Formula & Space group & Case & Theory & Remark & Result & measured \\
\hline
wurtzite BeTe & - & - & DFT-HSE06 & doubtful: it includes the strain energy of another functional's geometry & E − E$_{ZB}$ 5.58 meV per atom & - \\
BaAg$_2$TiF$_8$ & P2/m & (100) biaxial strain, ε = +0.75% & DFT-r2SCAN & - & static k value 10.5 & - \\
ordered GaTe$_{0.5}$S$_{0.5}$ & P6$_3$mc & (0001) biaxial strain, ε$_∥$ = +2.4%, ε$_⊥$ = 0 & r2SCAN+D3(BJ) & - & wavenumber of the lowest-lying optical phonon at the Brillouin zone centre (negative if imaginary) 16.07 1/cm & - \\
TaMo$_3$ & P4/nmm & - & DFT-PBEsol & - & volume 15.8 Å^3/atom & - \\
ordered Cs$_2$S$_{0.5}$Se$_{0.5}$ & R$\bar{3}$m & - & DFT-PBEsol & - & calculated lowest direct bandgap 2.218 eV & - \\
SrYIr$_4$ & F$\bar{4}$3m & - & PET-OMat-S (machine-learned potential) & - & bulk elastic modulus 168 GPa & - \\
BeHgS$_2$ & P$\bar{4}$m2 & [001] axis strained uniaxially by -2.25% & DFT-r2SCAN & - & lattice parameter a 3.746 Å; c-axis length 5.552 Å; ρ 5.835 g/cc; average nearest-neighbour interatomic distance 2.251 Å; min. Hg–1NN distance 2.533 Å; maximum first-shell bond length around mercury 2.533 Å & - \\
SiH$_3$Br & Cmc2$_1$ & at 4 GPa & rVV10 & - & wavenumber of the lowest-lying optical phonon at the Brillouin zone centre (negative if imaginary) 56.11 1/cm & - \\
Cu$_2$CdSiO$_4$ & C2/m & - & DFT-PBEsol & - & bulk elastic modulus 147 GPa & - \\
wurtzite InP & P6$_3$mc & +1.5% axial strain along [1$\bar{1}$00] at fixed cross-section & DFT-PBEsol & - & wavenumber of the lowest-lying optical phonon at the Brillouin zone centre (negative if imaginary) 53.18 1/cm & - \\
Ta$_2$ZrC$_3$ & Immm & - & DFT-PBEsol & - & volume 11.4 Å^3/atom & - \\
B2 ZnMn & Pm-3m & - & DFT-HSE06 & without LO-TO splitting & ω$_{max}$(Γ) 201 1/cm & - \\
LiCd$_2$AlS$_4$ & I$\bar{4}$2m & - & DFT-r2SCAN & - & wavenumber of the lowest-lying optical phonon at the Brillouin zone centre (negative if imaginary) 67.70 1/cm; mean clamped-ion dielectric constant 4.668; mean long-wavelength refractive index 2.161; optical anisotropy Δn (n$_e$ − n$_o$) 0.019 & - \\
ScCuSe2 & P-421m & on the lattice of ScCuS2 & RS-DDH & - & calculated lowest direct bandgap 1.394 eV & - \\
In2GaN3 & P-3m1 & +2% biaxial strain in the (0001) plane & PET-OMat-S+D3(BJ) (machine-learned potential) & - & volume 12.0 Å^3/atom & - \\
CdZn$_4$Se$_4$Te & R3m & (11$\bar{2}$0) biaxial strain, ε = -1.6% & M08-HX & - & calculated bandgap energy 3.21 eV & - \\
Rb$_2$TeO$_2$F$_4$ & C2/m & - & DFT-PBEsol & - & m$_e$* 0.81 mₑ & - \\
B1 ZrN & - & (110) biaxial strain, ε = +0.8% & DFT-HSE06 & - & density of states N(E) averaged over approximately E$_F$ ± 0.2 eV 0.287 states/eV per atom; Fermi-surface average of v$_F$ 11.62 10⁵ m/s & - \\
PtPd$_2$Cd & Cmmm & - & DFT-HSE06 & - & volume 15.9 Å^3/atom & - \\
NbSn2 & I4/mcm & - & DFT-PBEsol & - & volume 21.9 Å^3/atom & NbSn2 (Fddd): volume = 22.19 Å³/atom (diffraction) \\
cotunnite (PbCl$_2$) & Pnma & - & vdW-DF3-opt1 & - & calculated bandgap energy 3.73 eV & band gap = 4.86 eV (probably a direct gap, at an unstated temperature, from optical spectra, on microcrystals embedded in NaCl) \\
NaBVO$_4$ & I$\bar{4}$ & - & LDA+U & - & calculated bandgap energy 1.45 eV & - \\
Ag2Al2S2TeSe & P1 & - & B3PW91 & - & calculated lowest direct bandgap 2.786 eV & - \\
Hf$_3$Pt$_2$SSe$_9$ & P3m1 & - & rVV10 & - & C$_{44}$ 12.96 GPa; isotropic Poisson ratio (VRH) 0.242 & - \\